First-principles data

Pt2Mo-type VNi2 in Immm, #71 by r2SCAN → volume 11 Å³/atom [expt.: volume = 11.57 Å³/atom (diffraction)]
PbSbF7 in P21, #4 by r2SCAN → volume 18 Å³/atom
SrIr3O6 in C2/m, #12 by HSE06 → volume 14 Å³/atom
Pa2U2Hf5P10 in P-1 by r2SCAN → volume 21 Å³/atom
Fe5Al3 in Im-3m by r2SCAN → volume 12 Å³/atom
Mg3Pd2 in P4/mbm, #127 by r2SCAN → volume 18 Å³/atom
In2GaAlN4 in I-4, #82 by r2SCAN → volume 13 Å³/atom
Sr3CrN3 in P63/m, #176 by r2SCAN → volume 20 Å³/atom